| formula | symmetry | functional | result | lab value |
|---|---|---|---|---|
| rock-salt rubidium chloride | - | B3LYP | Θ<sub>D</sub> 170 K | Debye temperature 161 K (NaCl structure, 298 K, from Debye-Waller factors, X-ray/neutron diffraction or Mossbauer) |
| cubic Laves phase ZrCr<sub>2</sub> | - | optB86b-vdW | spin moment at the Cr site 0.00 μ_B | - |
| rock-salt rubidium iodide | Fm-3m | DFT-PBE | elastic stiffness constant C<sub>33</sub> 21.8 GPa; elastic stiffness constant C<sub>44</sub> 3.0 GPa; elastic stiffness constant C<sub>66</sub> 3.0 GPa | C44 2.78 GPa (on a single crystal) |
| A15 V3Ge | Pm-3n | rVV10 | spin moment at the V site 0.00 μ_B | - |
| spinel zinc cobaltite | - | DFT (r2SCAN) | average volume per atom 9 Å3/atom | - |
| OsO<sub>2</sub> (osmium dioxide) | P4<sub>2</sub>/mnm | BLYP | E<sub>f</sub> -1.0 eV per atom | formation enthalpy -70.4 kcal/mol (298 K) |
| PrPt | Pnma | HSE06+D3 | a 7.171 angstrom; b lattice parameter 4.597 angstrom; c lattice constant 5.648 angstrom | - |
| cubic rubidium hexabromotellurate | - | r²SCAN+rVV10, corrected for spin-orbit coupling | calculated smallest valence-to-conduction band separation at the same k-point 2.23 eV | - |